Calculated properties

We ran r²SCAN on InY8Se4 (I4/m) and found that its ΔEf is -1.27 eV/atom.
When the CuBF5(110) surface (C2/c) is calculated with r²SCAN, the ionization potential (IP) is 8.80 eV.
When the (311) surface of SnS2 (Fd-3m) is calculated with r2SCAN+rVV10, the specific surface energy is 0.56 J/m².
We ran rev-vdW-DF2 on AlInAg2Te4 (I-4) and found that its atomic volume is 32.4 Å³ per atom.
We ran HSE06 on ZrMg6O8 (Fm-3m) and found that its net magnetization is 0.00 Bohr magnetons per atom.
We ran r2SCAN+rVV10 on Sr2TeBr2 (R-3m) and found that its compression modulus is 19 GPa.
We ran rev-vdW-DF2 on SnTi2 (P6_3/mmc) and found that its atomic volume is 18.0 Å³ per atom. In experiments on it, the volume is 17.81 Å³/atom (diffraction).
We ran optB86b-vdW on ErSi (Cmcm) and found that its ΔEf is -0.85 eV/atom.
We ran TASK on Al2GaN3 (Cmc2_1) and found that its computed offset of the lowest direct gap above the band gap from the TASK meta-GGA is 0.00 eV.
We ran phonons at Γ and the response to a field (r2SCAN) on Ni3Ta2Se8 (Pbam) and found that its AMSET input static dielectric constant ε0 is 16.3 and its effective polar optical phonon energy is 17 meV.
When V2CuO6 (P-1) is calculated with Meep, on r2SCAN+U with the gap of HSE06, the 193 nm extinction ratio as a wire-grid polarizer is 42.8 dB and the wire-grid transmittance T at λ = 193 nm is 27 %.
We ran r2SCAN+U on MgTiV(PO4)3 (R3c) and found that its phonon mean free path at 50% cumulative lattice thermal conductivity at 300 K (BTE, r2SCAN+U) is 30.5 nm and its r2SCAN+U BTE 4ph share of heat-carrying phonon scattering at T = 300 K is 13.2 %.
When Sc2GeTe4 (C2/m) is calculated with r²SCAN, the density is 5.31 g cm⁻³, the decomposition energy (negative if stable) is 53 meV atom⁻¹ and the atomization energy per atom is 4.00 eV/atom.
We ran r²SCAN on the Ga3O3N(10-10) surface (R-3m) (remark: may be polar) and found that its specific surface energy is 2.34 J/m².
When the BiPd(20-21) surface (P6_3/mmc) is calculated with r²SCAN (remark: perhaps lowered by a distortion), the specific surface energy is 0.69 J/m².
We ran BSE on r2SCAN on Ca2BaSi3O9 (P-1) and found that its O K-edge XLD is 2.32 Mb and its Bethe-Salpeter exciton binding energy Eb of the first O 1s absorption peak is 0.3 eV.
We ran r²SCAN on LaZn5 (P6/mmm) and found that its net magnetization is 0.00 Bohr magnetons per atom.
When CaO (Pm-3m) is calculated with r²SCAN, the ΔEf is -2.74 eV/atom. Experiment gives CaO (rock-salt, Fm-3m) a formation enthalpy of -634.3 kJ/mol, or -3.287 eV/atom (298 K).
We ran r2SCAN+rVV10, from the Fermi surface on Hf3LiS6 (P-3m1) and found that its mean plasma frequency is 2.74 eV.
We ran HSE06 on double perovskite OsSm2LiO6 (remark: 4f levels left out) and found that its computed bandgap is 2.42 eV.
We ran HSE06 on HfTe4 (P2_1/m) and found that its computed bandgap is 0.67 eV.
We ran r2SCAN+DMFT at 600 K with a fixed double counting on bcc Fe (Im-3m) (double counting: fixed, bands: r2scan, kelvin: 600) and found that its DMFT-calculated S²/ρ in the PM phase at 600 K is 0.0 μW/(cm K²).
When quartz-type GeO2 is calculated with the Bethe-Salpeter equation (on r2SCAN's bands), the lowest singlet exciton binding energy from the Bethe–Salpeter equation is 0.707 eV, the singlet–triplet exchange splitting of the lowest exciton is 269.4 meV, the oscillator strength of the first bright exciton along its strongest polarization direction is 0.4 per nm³, the total oscillator strength f_tot of the first bright exciton is 0.24 per nm³, the energy spacing from the lowest singlet exciton (S1) to the first nondark one is 0.000 meV and the energy of the first bright exciton relative to the lowest singlet exciton is 0.000 meV.
When ordered PbSe0.5S0.5 (R-3m) is calculated with G₀W₀@r2SCAN, the p-type Fermi surface complexity factor Nv*K* from G0W0 is 1.7, the single-shot GW effective mass of holes in the lightest direction is 0.09 m_0, the mh* (G0W0, heaviest direction) is 0.12 m_0, the assured hole complexity factor (G0W0) is 0.9 and the assured hole DOS mass mdh from single-shot GW is 0.09 m_0.